With HSE06@PBE, we obtain for MgZn₃O₄ [Amm2, orthorhombic] a theoretical maximum bandgap in the neighbourhood of the Fermi energy of 2.986 eV and a theoretical ε(lowest unoccupied) − ε(highest occupied) of 2.986 eV. In experiments on Mg0.25Zn0.75O (alloy, wurtzite, P63mc), the band gap is 3.8 eV (film, 300 K, optical absorption).
With PBEsol, we obtain for a (100) film of MgSiO₃ (about 10 Å thick (on the ordered crystal's own axes), with Sn for the outermost Si) a theoretical minimum direct energy gap of 2.318 eV.
With LDA, we obtain for a (001)-oriented Ni₃Sn₄ surface [C2/m, monoclinic] (5.1 Å film) a workfunction of 4.5 eV.
Calculations on a (110)-oriented PdNiSi₂ surface [P4mm, tetragonal] (6.8 Å film) with PBEsol yield an average nearest-neighbor distance of 2.355 Å, a slab thickness between the outermost nuclei of 4.679 Å and a min. internuclear distance of 2.301 Å.
Calculations on a sheet of InTe [R3m, rhombohedral] (1 layer) with PET-OMAD-S+D3(BJ) (machine-learned potential) yield a cleavage energy E_cl of 0.5 J m⁻².
With PBEsol, we obtain for InGaSb2 [P3m1] (remark: doubtful) an elastic stiffness coefficient c44 of 19.59 GPa, a VRH Poisson's ratio of 0.277, a Vickers hardness (empirical model) of 3.644 GPa, a polycrystalline longitudinal sound velocity of 3.726 km s⁻¹, a transverse elastic wave velocity in the polycrystal of 2.071 km s⁻¹ and an elastic Debye temperature θ_D of 217.2 K.
Calculations on N incorporated on the O sublattice (NO) (next to 4 Be) in Be₃CuO₄ [Amm2, orthorhombic] (1 in 16) with PBE yield an electronic DOS in a window of about ±0.4 eV centered on the Fermi energy of 0.326 states/eV per atom, a DOS spin polarization near E_F of -51.16 %, a total spin magnetic moment of the cell of 4.961 μB and a largest local magnetic moment (spin contribution) of 0.652 μB.
With PET-MAD-S 1.6 (machine-learned potential), we obtain for a (100)-oriented In₄GaP₂As₃ surface [Imm2, orthorhombic] (8.5 Å film) an E_surf of 0.6 J m⁻².
With LDA, we obtain for a (001)-oriented PtNi₃ surface [C2/c, monoclinic] (3.7 Å film) a net magnetization of 0.7 Bohr magnetons per atom.
With PET-OMAD-S (machine-learned potential), we obtain for a (0001)-oriented beta-Si₃N₄ surface (7.3 Å film) an E_surf of 2.8 J m⁻². As measured, Si3N4 (phase not stated) has a mean surface energy of 1.8 J/m² (powder, clean, not oxidised).
Calculations on Sb incorporated on the Te sublattice (SbTe) (site 1 of 3) in Cd₅Hg₂SeTe₆ [Imm2, orthorhombic] (1 in 12) with MACE-MPA-0 (machine-learned potential) yield a substitution energy of 1.0 eV.
With HSE06, we obtain for a (112̄0)-oriented Pb₄CdSTe₄ surface [R3m, rhombohedral] (4.4 Å film) a theoretical bandgap energy of 1.9 eV.
With revTPSS, we obtain for a (100)-oriented NaBiS₂ surface [Fdd2, orthorhombic] (8.1 Å film) (remark: doubtful: it includes the strain energy of another functional's geometry) an E_surf of 0.3 J m⁻².
Calculations on a (112̄0)-oriented NbVN₂ surface [P6̄m2, hexagonal] (8.6 Å film) with PBEsol yield a theoretical bandgap energy of 0.0 eV.
Calculations on SnC₃Si₂₀ [P3m1, trigonal] with MACE-MPA-0 (machine-learned potential) yield a G_H of 34.15 GPa, a Hill-averaged Young's modulus of 89.70 GPa, an elastic stiffness coefficient c11 of 122.6 GPa, an elastic stiffness coefficient c12 of 58.70 GPa, an elastic stiffness coefficient c13 of 51.39 GPa and an elastic stiffness coefficient c33 of 154.7 GPa.
Calculations on a (010)-oriented Hg₂ZnTe₃ surface [Imm2, orthorhombic] (6.9 Å film) with HSE06 yield a valence band maximum below the vacuum level of 5.5 eV.
With LDA, we obtain for Cl incorporated on the C sublattice (ClC) (site 2 of 4) in Zr₂CN [Pm, monoclinic] (12.5% Cl) an electronic DOS in a window of about ±0.4 eV centered on the Fermi energy of 0.346 states/eV per atom.
Calculations on N substituting for O (site 4 of 4) in Bi2TiWO8 [C2] (12.5% N) with PBE yield a total spin magnetic moment of the cell of 1 μB.
Calculations on a sheet of BP [P6̄m2, hexagonal] (2 layers) with rev-vdW-DF2 yield a cleavage energy E_cl of 0.4 J m⁻².
With HSE06, we obtain for P incorporated on the Se sublattice (PSe) in Cd₂SSe [P3m1, trigonal] (1 in 9) a theoretical maximum bandgap in the neighbourhood of the Fermi energy of 1.133 eV and a largest local magnetic moment (spin contribution) of 0.204 μB.
Calculations on NbS₂ [P3̄m1, trigonal] with rSCAN yield an electronic DOS in a window of about ±0.2 eV centered on the Fermi energy of 0.522 states/eV per atom and an average v_F of 5.009 10⁵ m/s.
With PBE, we obtain for AlB₃N₂As₂ [Imm2, orthorhombic] an electronic DOS in a window of about ±0.4 eV centered on the Fermi energy of 0.049 states/eV per atom.
With r²SCAN+D3(BJ), we obtain for Hf incorporated on the Bi sublattice (HfBi) in demicheleite-(Br) (BiSBr) (1 in 8) a substitution energy of -1.8 eV.
Calculations on a (110)-oriented Ta₂VC₃ surface [I4/mmm, tetragonal] (8.7 Å film) with PBEsol (remark: doubtful: the k-mesh, or the interpolation on it, may be too coarse) yield an electronic DOS in a window of about ±0.2 eV centered on the Fermi energy of 0.469 states/eV per atom.